Calculated properties

When sodium indate in R-3m, rhombohedral (uniaxial [1-100] strain of -2.4%, laterally clamped) is calculated with TPSS, the calculated band gap Eg is 2.25 eV. In the lab, unstrained NaInO2 (R-3m) shows a band gap of 3.9 eV (powder).
When InPt2Y2 in P4/mbm, tetragonal (under biaxial strain of +3% in the (001) plane) is calculated with HSE12s+SOC, the calculated band gap Eg is 0.00 eV.
When HgLi2GeS2Se2 in Fmm2, orthorhombic (under biaxial strain of +2% in the (001) plane) is calculated with DSH, the calculated band gap Eg is 2.51 eV.
We ran HSE06 hybrid DFT on silver tetracyanoborate in P-43m, cubic and found that its calculated band gap Eg is 6.07 eV.
We ran HSE06 hybrid DFT on BiGaPt2Hf2 in Cm, monoclinic and found that its calculated band gap Eg is 1.18 eV.
When AlIn4AgSe8 in P-42m, tetragonal is calculated with HSE06 hybrid DFT, the calculated band gap Eg is 1.35 eV.
When LaCd2SiN in Cmcm is calculated with DFT-LDA, the calculated band gap Eg is 0.00 eV.
When GaAlFe2K2H12 in C2, monoclinic is calculated with r2SCANh, the calculated band gap Eg is 2.87 eV.
When Cd2Zn5S7 in R3m is calculated with mBJ, the calculated band gap Eg is 2.89 eV.
When CoTaGe in P-43m, cubic is calculated with PBEsol+DMFT, the calculated band gap Eg is 0.00 eV.
We ran HSEsol on As4Se2S3 in C2/c, monoclinic and found that its calculated band gap Eg is 1.30 eV.
We ran r2SCAN meta-GGA on TlYbSe2 in P63/mmc (on the lattice of CsYbSe2) (remark: 4f levels left out) and found that its calculated band gap Eg is 1.31 eV.
We ran CAM-B3LYP on BiCa2I in R-3m, rhombohedral and found that its calculated band gap Eg is 4.36 eV.
When pyrochlore bismuth pyrostannate (uniaxial [110] strain of +1%) is calculated with M08-SO, the calculated band gap Eg is 6.22 eV. As measured, unstrained Bi2Sn2O7 (phase not stated) has an optical gap of 2.75 eV (Tauc plot, hydrothermal powder, UV-vis diffuse reflectance).
When ordered In0.75Ga0.25P in I-42m, tetragonal is calculated with HSE06 hybrid DFT, the calculated band gap Eg is 1.64 eV. As measured, In0.75Ga0.25P (P63mc) has a band gap of 1.6 eV (nanostructure, 10 K, photoluminescence assigned to band-to-band emission).
We ran mTASK on potassium cyanide in Cc, monoclinic (P = 0.5 GPa) and found that its calculated band gap Eg is 7.78 eV.